DFT results

Formula	Space group	Case	Functional	Remark	Result	measured
CeRu2Si2	I4/mmm	-	SevenNet-0 (machine-learned potential)	-	lowest optical phonon at the zone centre (negative if imaginary) 78.87 cm⁻¹	-
trigonal AlBN2	P3m1	-3.6% biaxial strain in the (0001) plane, other dimensions held	GGA-PBE	-	lowest optical phonon at the zone centre (negative if imaginary) 300.3 cm⁻¹; mean electronic relative permittivity 4.892	-
trigonal ordered Cs0.5K0.5Br	P-3m1	-0.75% biaxial strain in the (0001) plane	GGA-PBEsol	-	static dielectric constant 5.7	-
GeBiSbTe4	-	nanosheet	GGA-PBEsol	doubtful	ionization potential 4.66 eV	-
trigonal GeSi2	P-3m1	+2% biaxial strain in the (0001) plane	SevenNet-0 (machine-learned potential)	-	lowest optical phonon at the zone centre (negative if imaginary) 76.83 cm⁻¹	-
tetragonal ordered Hg0.5Zn0.5Te	P-4m2	-1.5% uniaxial strain along [110]	GGA-PBEsol	-	mean transverse strain 0.601 %	-
Sr2ZrRuO6	I4/m	+4.5% biaxial strain in the (001) plane	MACE-MPA-0 (machine-learned potential)	-	volume 14.3 Å³/atom	-
rhombohedral ScInO3	R32	+3% biaxial strain in the (0001) plane, other dimensions held	GGA-PBEsol	doubtful	hole mass (harmonic mean over directions) 1.531 m_e	-
rutile TiO2	-	+1% biaxial strain in the (001) plane, other dimensions held	GGA-PBEsol	without LO-TO splitting	highest zone-center phonon 771 cm-1	unstrained TiO2 (rutile, P42/mnm): highest zone-centre phonon 826 cm⁻¹ (single crystal, B2g mode)
NaLiTaNbO6	R3	-	vdW-DF-cx	-	hole mass (harmonic mean over directions) 2.314 m_e	-
tetragonal PbY2ZrO6	I-42m	-	GGA-PBEsol	-	formation energy -2.80 eV/atom	-
anatase HfO2	I41/amd	-	GLLB-SC	-	electron effective mass 0.74 m_e	-
monoclinic ordered GaP0.5As0.5	Cm	-	HSE	-	calculated band gap 1.66 eV	GaP0.5As0.5 (alloy, F-43m): band gap 2.0 eV (300 K)
trigonal ordered In0.5Ga0.5N	P3m1	-	GGA-PBE	without LO-TO splitting	highest zone-center phonon 619 cm-1	-
trigonal MgCdZnSe3	P3m1	-	PBE+D3(BJ)	doubtful: it includes the strain energy of another functional's geometry	formation energy -0.79 eV/atom	-
monoclinic LaBi3O8	Cm	+3% biaxial strain in the (100) plane	HSE06@PBE	-	calculated band gap 1.78 eV	-
cubic Na2Cd3Se4	P-43m	-	PET-OMat-S (machine-learned potential)	-	volume 29.4 Å³/atom	-
trigonal CdNiO2	P3m1	on the lattice of CdZnO2	HSE	-	largest spin moment on one atom 1.627 μB	-
monoclinic ordered Ga0.5Al0.5N	Cm	+2% biaxial strain in the (100) plane, other dimensions held	GGA-PBEsol	-	energy relative to the unstrained cell 11.91 meV/atom; mean in-plane stress, positive in tension 8.565 GPa	-
tetragonal YInN2	P4/nmm	+1.5% biaxial strain in the (001) plane	GGA-PBEsol	-	volume 13.7 Å³/atom	-
Ir2NiAg2Cu7	Pmm2	-	MACE-MPA-0 (machine-learned potential)	-	lowest optical phonon at the zone centre (negative if imaginary) 64.00 cm⁻¹	-
hexagonal Cs3K3MnO4	P63mc	-	PBE+U	-	largest spin moment on one atom 4.500 μB	-
HfSnSSe3	-	nanosheet, +3% biaxial strain in its plane	GGA-PBE	-	calculated smallest direct gap 0.627 eV	-
TiW2MoS8	P3m1	+3% uniaxial strain along [11-20], other dimensions held	DFT-LDA	doubtful	density of states within about 0.4 eV of the Fermi level 0.143 states/eV per atom	-